DFT results

| Formula | Space group | System | observed | Method | Remark | Computed bandgap [eV] |
|---|---|---|---|---|---|---|
| Au4InSn | Cmmm | - | - | LDA | doubtful: it relaxed to a cell whose proportions differ from the given one's by over 8% | 0.0 |
| Ca2GaLi3 | Cm | on the lattice of Ca2Au3Ga | - | PBEsol+D3(BJ) | - | 0.0 |
| gallium tantalate | C2/m | - | GaTaO4 (P2/c): band gap = 4.61 eV (powder, diffuse reflectance) | r²SCAN | - | 4.7 |
| L12 Au3Cu | - | +1.2% shear strain between [110] and [001] | unstrained Au3Cu (ordered L1_2, Pm-3m): band gap = 0 eV (metallic, no gap) | HSE | - | 0.0 |
| r-BN | R3m | +2% biaxial strain in the (0001) plane | unstrained BN (3-layer polytype, R3m): optical gap = 5.95 eV (8 K, micro-photoluminescence) | DD-RSH-CAM | - | 6.3 |
| Si7C | Pmm2 | -0.8% uniaxial strain along [100] | - | vdW-DF2 | doubtful: the gap is so narrow that the bands may be crossed or inverted | 0.1 |
| Ta5W | Cmmm | - | - | HSEsol | - | 0.0 |
| Cs2Po2Zn | P-1 | - | - | GGA-PBEsol | - | 1.1 |
| TaW5 | Cmmm | - | - | GGA-PBEsol | - | 0.0 |
| Sc2TiGeC | P4/mmm | - | - | HSE | - | 0.0 |
| Al3GaInN5 | Imm2 | - | - | HSEsol+SOC | - | 3.4 |
| silicon carbide | Imm2 | -0.8% biaxial strain in the (100) plane | unstrained SiC (phase not stated): band gap = 3.0 eV (indirect) | GW (G0W0@r2SCAN) | - | 1.3 |
| CNH6F | R3m | +1% biaxial strain in the (0001) plane | - | DD-r2SCANH | - | 11.3 |
| KCaBr3 | Cmcm | - | - | mBEEF | - | 5.5 |
| BrFr2I5Rb4 | C2/m | - | - | DD-RSH-CAM+SOC | - | 6.0 |
| AsB2Sb | R3m | +3% uniaxial strain along [1-100], other dimensions held | - | HSE | - | 1.2 |
| Ga2NiRh3 | P-3m1 | +0.75% shear strain between [0001] and [11-20] | - | HISS | - | 0.0 |
| Pt4S2Se5Te | P3m1 | +1.5% biaxial strain in the (0001) plane | - | LDA | - | 0.0 |
| LuSbI6 | C2 | - | - | TPSS | - | 2.5 |
| AlGaInZr | Pmmm | - | - | GGA-PBEsol | - | 0.0 |
| baddeleyite-type NNbO | - | - | NNbO (P21/c): optical gap = 2.1 eV (at an unstated temperature, on a film) | GW (G0W0@r2SCAN) | - | 2.3 |
| C3Ge2Ti | P63mc | - | - | HSE | - | 1.6 |
| Na2O4SiSr | I-42m | - | - | DD-RSH-CAM | - | 7.8 |
| AlInN4Sc2 | R3m | +2.25% biaxial strain in the (0001) plane | - | HSE | - | 2.1 |
| wurtzite ZnS | P63mc | +4.5% shear strain between [0001] and [11-20] | unstrained ZnS (2H, P63mc): band gap = 3.91 eV (2 K, gap at Gamma) | DD-r2SCANH | - | 3.8 |
| AlPS3Se | P1 | - | - | HSE | - | 3.0 |
| CaHN | Pnma | on the lattice of SrHN | - | SCAN+rVV10 | - | 2.3 |
| In3Sn | Pm-3m | - | In3Sn (I4/mmm): band gap = 0 eV (a metal, no gap) | MS-B86bl | - | 0.0 |
| zinc-blende CdS | F-43m | +0.5% uniaxial strain along [001] | unstrained CdS (sphalerite, F-43m): band gap = 2.42 eV (298 K) | GGA-PBEsol | - | 1.0 |
| Al4GeSb2Te | I-42m | - | - | HSE | - | 1.6 |
| Cd2InBiO6 | R3 | - | - | PBE0+SOC | - | 2.2 |
| AgAl2Cu | Cmme | - | - | MS1 | - | 0.0 |